Computed values

1. In2TeS, Se substituting for S in a sheet, 1 in 9: r2SCAN calculated largest energy gap near the Fermi level 1.319 eV, calculated energy gap between occupied and unoccupied states 1.319 eV
2. Na2CrO4 (space group I-42m, no. 121): HSE06 calculated largest energy gap near the Fermi level 4.516 eV, calculated energy gap between occupied and unoccupied states 4.516 eV
3. TaTi2Nb12 (space group I4/m, no. 87): r²SCAN-L calculated band gap 0.00 eV
4. Ni3GeSi, slab model of the (11-20) surface, about 8 Å thick (on the ordered crystal's own axes), with V for the outermost Ge: PBEsol net magnetic moment μ 0.12 μ_B/atom
5. ZrW2MoS8 (space group Cm, no. 8), V_W[0], 24-atom cell: r²SCAN+D3(BJ) (remark: doubtful: the average over energy may be far from the value at the Fermi level itself, and can even change the other way) DOS near EF (about ±0.4 eV) 0.389 states/eV per atom
6. BiTaO4 (space group P-1, no. 2), S_O (site 3 of 8), 1 in 16: OFR2 calculated largest energy gap near the Fermi level 2.466 eV, calculated energy gap between occupied and unoccupied states 2.466 eV [observed: undoped BiTaO4 (P-1): band gap 3.06 eV (powder, UV-vis diffuse reflectance)]
7. LaNiCuAl2 (space group P4/nmm, no. 129), (100) facet, 4.2 Å film: HSE06 calculated band gap 0.00 eV
8. SnGe13 (space group Imm2): BEEF-vdW DOS near EF (about ±0.4 eV) 0.041 states/eV per atom
9. orthorhombic SrHfO3 (space group Pnma, no. 62), In_Hf, 1 in 8: PET-OMat-S (machine-learned potential) substitution energy 7.03 eV
10. MnFe2CoNi2 (space group P4mm), (110) surface, 5.2 Å film: PBEsol net magnetic moment μ 2.03 μ_B/atom
11. SrPb2Ti3O9 (space group Pm, no. 6), V_O[0] (site 6 of 9), 30-atom cell: GW (G₀W₀@HSE06) (remark: doubtful) calculated largest energy gap near the Fermi level 2.033 eV
12. Mg3V2O8 (space group Cmce, no. 64), Ti_Mg (site 2 of 2), 1 in 6: HISS calculated largest energy gap near the Fermi level 3.386 eV, calculated energy gap between occupied and unoccupied states 3.386 eV, net μ_spin per cell 2 μ_B, maximum site-projected spin moment 0.774 μ_B [observed: undoped Mg3V2O8 (Cmce): optical gap 3.85 eV (fundamental absorption boundary, optical absorption)]
13. Cs3IrF6 (space group C2/m, no. 12), F_i[0], 30-atom cell, from the pure elements: HSE06 (remark: doubtful: it includes the strain energy of another functional's geometry) formation energy E_f -1.74 eV
14. Hf5ZrRu6 (space group Cmmm, no. 65), (010) facet, 6.8 Å film: optB88-vdW (remark: doubtful) DOS near EF (about ±0.2 eV) 0.721 states/eV per atom
15. Ag5Al3 (space group R3m, no. 160), (11-20) facet, 4.4 Å film: PBEsol (remark: doubtful: this method may have relaxed the cell to another structure than the given one) surface energy per unit area 1.20 J m-2
16. LaCu2O4 (space group I41/a), neutral Cu vacancy, 28-atom cell: optB88-vdW DOS near EF (about ±0.4 eV) 0.305 states/eV per atom, spin polarization near EF 6.82 %, net μ_spin per cell 0.810 μ_B, maximum site-projected spin moment 0.255 μ_B